Compound	Symmetry	Case	Method	Result	observed
Sr3Ga2O5Cl2	I4/mmm	-	DFT (r2SCAN)	V/N 15.3 Å³ per atom	Sr3Ga2O5Cl2 (P21): volume = 18.25 Å³/atom (diffraction)
Zr4Au3Al9	R32	-	DFT (r2SCAN)	crystal density 7.18 g cm⁻³; E_hull (compound itself excluded from the hull) 23 meV per atom; cohesive energy Ec 4.69 eV/atom; D(EF) 0.25 per eV per atom	-
KTlCrCl4	P21	-	r2SCAN+rVV10	maximum atomic magnetic moment μ_max 3.41 Bohr magnetons; magnetic polarization J 0.00 T; magnetic energy difference ΔE = E_other − EFM (lowest-energy other order) -2.6 meV per magnetic atom	-
Fe2OF4	P2/m	-	r2SCAN+U	magnetization M 0.00 Bohr magnetons per atom	-
WTe2Cl4	Cm	non-spin-polarized	r2SCAN+D4	crystal density 4.70 g cm⁻³; D(EF) 0.614 per eV per atom	-
GdCo2B6	Immm	-	DFT (r2SCAN)	formation enthalpy -0.44 eV/atom	-
NaAg5F4	I4mm	-	hybrid DFT (HSE06)	magnetization M 0.00 Bohr magnetons per atom	-
Cr2TcO6	P4_2/mnm	-	r2SCAN+rVV10	V/N 10.0 Å³ per atom	-
KCu2VSe4	Ama2	-	DFT-PBE	crystal density 4.30 g cm⁻³; E_hull (compound itself excluded from the hull) -4 meV per atom; cohesive energy Ec 3.68 eV/atom	-
scheelite-type lutetium arsenate	-	-	hybrid DFT (HSE06)	V/N 11.3 Å³ per atom	LuAsO4 (I41/amd): volume = 12.53 Å³/atom (diffraction)
GdFe(NH2)6	R-3	-	r2SCAN+rVV10	maximum atomic magnetic moment μ_max 6.94 Bohr magnetons; magnetic polarization J 0.87 T	-
Cs2(OH)Cl	P2_1/m	-	r2SCAN+rVV10	crystal density 3.87 g cm⁻³; E_hull (compound itself excluded from the hull) 22 meV per atom; cohesive energy Ec 3.40 eV/atom	-
Al2CrMoO6	R3	-	hybrid DFT (HSE06)	formation enthalpy -2.51 eV/atom	-
CaZnNH	P3m1	-	DFT (r2SCAN)	crystal density 3.94 g cm⁻³; cohesive energy Ec 3.25 eV/atom	-
La3N2Br3	C2/m	-	hybrid DFT (HSE06)	magnetization M 0.00 Bohr magnetons per atom	-
KBaAsO4	Pnma	-	DFT (r2SCAN)	crystal density 4.43 g cm⁻³; E_hull (compound itself excluded from the hull) -21 meV per atom; cohesive energy Ec 4.75 eV/atom	-
paolovite (Pd2Sn)	-	non-spin-polarized	DFT (r2SCAN)	V/N 16.8 Å³ per atom	-
Na2LiSb	P4/nmm	-	r2SCAN+rVV10	bulk modulus B0 27 GPa	-
Sr2NiFeO6	Fm-3m	-	DFT (r2SCAN)	crystal density 5.85 g cm⁻³; E_hull (compound itself excluded from the hull) 68 meV per atom; cohesive energy Ec 5.04 eV/atom; D(EF) 0.33 per eV per atom	-
Ti3Ga4	I4/mmm	-	DFT-PBEsol	crystal density 6.39 g cm⁻³; D(EF) 0.77 per eV per atom	-
NbMoN	P4/nmm	-	DFT-PBE	crystal density 8.97 g cm⁻³; E_hull (compound itself excluded from the hull) -15 meV per atom; cohesive energy Ec 6.96 eV/atom; D(EF) 0.29 per eV per atom	-
defect chalcopyrite cadmium gallium selenide	-	-	hybrid DFT (HSE06)	V/N 26.4 Å³ per atom	volume = 25.28 Å³/atom (diffraction)
Ti4Ta7C7F2	P3m1	-	r2SCAN+rVV10	magnetization M 0.00 Bohr magnetons per atom	-
Na2Ba2(O2)3	I2_13	-	DFT (r2SCAN)	V/N 15.2 Å³ per atom	-
Na2BeSiO4	Pc	-	DFT (r2SCAN)	formation enthalpy -2.67 eV/atom	-
lithium tetrahydroberyllate	R-3	-	DFT (r2SCAN)	high-frequency dielectric constant ε∞ (r2SCAN) 2.93	-
LaRu2As2	I4/mmm	non-spin-polarized	DFT (r2SCAN)	formation enthalpy -0.86 eV/atom	-
Cs4Na2Ir2O9	Fmmm	-	DFT (r2SCAN)	crystal density 5.36 g cm⁻³; cohesive energy Ec 3.84 eV/atom; D(EF) 0.57 per eV per atom	-
Be(HCO3)(OH)	Cc	-	hybrid DFT (HSE06)	theoretical bandgap 7.83 eV	-
Gd2ThO2N2	R-3m	-	DFT (r2SCAN)	formation enthalpy -2.72 eV/atom	-
Ba2LaOsO6	C2/m	-	DFT (r2SCAN)	crystal density 7.35 g cm⁻³; E_hull (compound itself excluded from the hull) -51 meV per atom; cohesive energy Ec 5.99 eV/atom	-
Li2PdSn	F-43m	-	DFT-PBE	magnetization M 0.00 Bohr magnetons per atom	-